Computed values

r²SCAN predicts that Hf3AlN [Cmcm, orthorhombic] has a ΔHf of -1.1 eV per atom. revTPSS gives Cu4NiAgAl6 [I4/mmm, tetragonal] (remark: doubtful: it includes the strain energy of another functional's geometry) a ΔHf of -0.2 eV per atom. HSE12 predicts that LaYPd5Ga2 [P4/mmm, tetragonal] has a density of states N(E) averaged over approximately EF ± 0.4 eV of 0.370 states/eV per atom. r2SCAN+SOC predicts that In5S7 (1 1 0) [C2/m, monoclinic] (10.8 Å film) (remark: doubtful: it includes the strain energy of another functional's geometry) has a surface energy γ of 0.4 J/m2. SCAN+rVV10 gives the (010) surface of ZrMnGe [Pnma] (7.4 Å film) a magnetization M of 0.9 μ_B/atom. r²SCAN gives Ga substituting for Si in NiSi [Pmmn] (1 in 16) a ΔE_sub of 0.1 eV. LDA predicts that GaAl2PAs2 (0 0 1) [Immm, orthorhombic] (17.0 Å film) (remark: doubtful: it includes the strain energy of another functional's geometry) has a surface energy γ of 0.9 J/m2. AM05 predicts that P substituting for O (4-fold site) in SrAuO2 [C2/m] (1 in 12) has a net spin magnetisation per cell of 1 Bohr magnetons and a maximum local spin moment of 0.275 Bohr magnetons. r²SCAN predicts that P substituting for O in CdPbO3 [R-3] (1 in 18) has a net spin magnetisation per cell of 1.04 Bohr magnetons and a maximum local spin moment of 0.556 Bohr magnetons. r2SCAN+SOC gives a neutral Ba vacancy (8-fold site) in Ba2Ti2O5 [P4/mmm] (36-atom cell, from the pure elements) (remark: doubtful: it includes the strain energy of another functional's geometry) an E_f of 3.7 eV. r²SCAN predicts that the point defect Pb_Sn in stannite-type copper cadmium tin sulfide (1 in 4) has a calculated maximum gap around the Fermi energy of 0.517 eV and a calculated HOMO-LUMO gap of 0.015 eV. As measured, undoped Cu2CdSnS4 (stannite, I-42m) has a band gap of 1.29 eV (direct). r²SCAN gives GdDyV2O8 [I-4m2, tetragonal] a ΔHf of -3.2 eV per atom. HSE06 predicts that the point defect V_O (q = 0) (2-fold site) in hexagonal lithium potassium sulfate (42-atom cell, from the pure elements) (remark: doubtful: it includes the strain energy of another functional's geometry) has an E_f of 3.2 eV. LDA predicts that a sheet of H3OBr [R3m] (2 layers) has an effective mass of electrons of 0.46 m_0. HSE06 predicts that a (101) film of Ru2PtAl3 (about 11 Å thick ({310} on the underlying cubic axes), with Cu for the outermost Al) has a calculated Eg of 0.0 eV. LDA gives the point defect As_S (site 2 of 2) in ordered AgInS1.5Te0.5 [C2, monoclinic] (1 in 12) a net spin magnetisation per cell of 0.915 Bohr magnetons and a maximum local spin moment of 0.325 Bohr magnetons. PBEsol predicts that a (1 0 0) slab of mercury selenide (HgSe) [Pmmn, orthorhombic] (6.5 Å film) has an average nearest-neighbor distance of 2.614 Å, a vertical distance between the film's topmost and bottommost nuclei of 4.675 Å and a shortest interatomic contact of 2.560 Å. SCAN+rVV10 predicts that a 2D form of Mg2MnI6 [P-31m, trigonal] (2 layers) has a calculated Eg of 2.7 eV. HSE06 predicts that the point defect La_i (q = 0) in ordered LaNi2In0.5Ga1.5 [P-4m2, tetragonal] (30-atom cell) has a density of states N(E) averaged over approximately EF ± 0.4 eV of 0.447 states/eV per atom. HSE06 gives Ca2HfThBr12 [Pmm2, orthorhombic] (remark: doubtful: it includes the strain energy of another functional's geometry) a ΔE_mix vs. Pmma CaThBr6 and Pmma CaHfBr6 of 14.52 meV atom⁻¹. r²SCAN predicts that Zr3NbC2N2 [R-3m, rhombohedral] has a density of states N(E) averaged over approximately EF ± 0.2 eV of 0.307 states/eV per atom. optPBE-vdW gives AuCu3In (0 0 1) [Imma, orthorhombic] (6.4 Å film) a calculated Eg of 0.0 eV. PBEsol predicts that Mg3La3Au2In [P-62m] has a stiffness matrix element C33 of 91.18 GPa, a stiffness matrix element C44 of 35.11 GPa, a Poisson's ratio (Voigt–Reuss–Hill average) of 0.327, an aggregate compressional wave velocity VP of 3.472 km s⁻¹, an aggregate shear-wave velocity VS of 1.759 km s⁻¹ and a Debye temperature ΘD from the average sound velocity of 200.3 K. r2SCAN+D3(BJ)-ATM gives BaMoSbO6 (11-20) [P312, trigonal] (5.4 Å film) a work function of 5.3 eV. HSE06 predicts that a (0 1 0) slab of calcium zirconate (CaZrO3) [Cmcm, orthorhombic] (15.5 Å film) has an ionization potential of 3.8 eV. r²SCAN predicts that the point defect V_P (q = 0) (site 5 of 5) in ordered Ta0.375Nb0.625P [P1, triclinic] (32-atom cell, from the pure elements) has an E_f of 4.5 eV. MGGAC predicts that the point defect Mg_Si in silica (SiO2) [P6_322, hexagonal] (25% Mg) has a calculated maximum gap around the Fermi energy of 5.723 eV and a calculated HOMO-LUMO gap of 0.000 eV. Experimentally, undoped SiO2 (phase not stated) has a band gap of 9.0 eV (indirect). r2SCAN+rVV10 predicts that barium cobaltite (BaCoO3) [Cmcm, orthorhombic] has a maximum local spin moment of 1.986 Bohr magnetons. In experiments on BaCoO3 (hexagonal, chains of face-sharing CoO6 octahedra, P63/mmc), the ordered moment is 0.53 μB (for Co, neutron powder diffraction). HSE06 gives In substituting for Sc (site 2 of 2) in Sc3AlN4 [Pmmm] (1 in 12) a calculated maximum gap around the Fermi energy of 1.704 eV and a calculated HOMO-LUMO gap of 1.704 eV. r2SCAN-L predicts that a (1 0 0) slab of palladium tetrafluoride (PdF4) [Fdd2, orthorhombic] (11.5 Å film) (remark: doubtful: it includes the strain energy of another functional's geometry) has a surface energy γ of 1.0 J/m2. LDA gives the (010) surface of Ba2SrTaO6 [C2/m] (9.1 Å film) a work function of 5.3 eV. PBEsol predicts that the point defect Re_As in silver thioarsenate (Ag3AsS4) [Pmn2_1, orthorhombic] (1 in 4) (remark: doubtful) has a calculated maximum gap around the Fermi energy of 0.411 eV.